Calculated properties

formula  space group  method  a-axis lattice constant [Å]  cell length b [Å]  lattice parameter c [Å]  observed
orthorhombic ZnSiN2  Pna21  SCAN  5.226  6.238  5.016  a = 5.246, b = 6.28, c = 5.022 Å (powder XRD, on the paper's own axes)